Computed values

crystal; symmetry; system; method; result; lab value
LaMgCd2; Fm-3m; -; r²SCAN; resistivity at 300 K of a square wire 8 nm wide in r2SCAN 32.9 μΩ cm; -
ordered Mg₀.₂Zn₀.₈Ag; C222₁; -; r²SCAN; "density 8.56 g/cm³; energy above competing phases -9 meV/atom; cohesive energy 2.29 eV/atom; states at Fermi level 0.18 per eV per atom"; -
K₂NbSbO₆; Fm3̄m; -; G0W0 with spin-orbit coupling; computed band gap 4.48 eV; -
Cu₂WTe₄; I4̄2m; -; HSE; computed least direct gap 1.29 eV; -
CuMo₃Te₄; P1̄; compare: mixture; DFT-LDA; "volume in LDA 21.87 Å³ per atom; formation energy in LDA -0.166 eV per atom"; -
Cs₂PoSe₃; Cm; -; r²SCAN, static, by perturbation theory; "powder-averaged static d 61.65 pm/V; largest static d for like polarisations 143.54 pm/V"; -
TlPb₃S₃F; P3m1; -; r²SCAN+rVV10; formation energy -0.95 eV per atom; -
LiGaTeCl2; Pmn21; -; r²SCAN; magnetic moment 0.00 μB per atom; -
Na₅SbF₄; P3̄m1; -; r²SCAN+rVV10; formation energy -2.41 eV per atom; -
Sc₂Al₃C₃N; P6₃/mmc; -; r²SCAN; formation energy -0.85 eV per atom; -
CaSn(AsO4)2; C2/m; -; r²SCAN with independent particles and HSE06's gap, at long wavelengths; "long-wave birefringence by independent particles 0.058; long-wave refractive index by independent particles 1.75"; -
rock-salt SnTe; Fm-3m; no spin; r²SCAN; volume 32.3 Å³ per atom; SnTe (Fm-3m): volume 31.11 Å³/atom (diffraction)
CaTiO₃; P4/mbm; -; HSE; computed least direct gap 3.68 eV; CaTiO3 (orthorhombic perovskite, Pnma): smallest direct gap 3.5 eV (Gamma-Gamma, approximate)
Tc₂Os₆IrC; P3m1; -; r²SCAN; volume 13.2 Å³ per atom; -
Co₂VSn; Fm3̄m; -; GGA-PBEsol; phonon-limited resistivity at 300 K along the best direction 115.19 μΩ cm; -
Cu₇Ga₁₁S₂₀; P222; -; a calculation of effective masses (r²SCAN on HSE06+D3's structure, without spin-orbit coupling); "mean hole mass 1.30 mₑ; density-of-states mass of the electrons 0.25 mₑ; electron mass in the lightest direction 0.23 mₑ; electron mass in the heaviest direction 0.31 mₑ; electrons' distance to the next band at their edge 0.76 eV; density-of-states mass of the holes 2.12 mₑ"; -
YSbTe; P4/nmm; -; DFT-LDA; formation energy -1.19 eV per atom; -
YIO₄; P2/c; -; HSE; magnetic moment 0.00 μB per atom; -
MgInCl₃; Pnma; -; r²SCAN+rVV10; "density 3.37 g/cm³; energy above competing phases -2 meV/atom; cohesive energy 3.42 eV/atom"; -
Li₃Ce₃BeB₂; P6̄2m; -; r²SCAN; resistivity at 300 K of a square wire 8 nm wide in r2SCAN 179.3 μΩ cm; -
Na₂CO₃; Cc; -; GGA-PBEsol; "electronic permittivity 2.37; lowest optical vibration at Γ 99 cm⁻¹; highest vibration at Γ, with the longitudinal shift 1536 cm⁻¹; polar coupling factor 1/ε∞ − 1/ε0 0.280"; -
β-ZrI₂; -; -; HSE; computed band gap 0.66 eV; band gap 0.1 eV (β (WTe2 type), approximate, electrical)
YAlC; Cmcm; -; PBEsol with the coupling to phonons; Sommerfeld coefficient γ 1.13 mJ/(mol K²); -
TaTe₃; P2₁/m; -; r²SCAN+D4; "density 8.15 g/cm³; states at Fermi level 0.26 per eV per atom"; -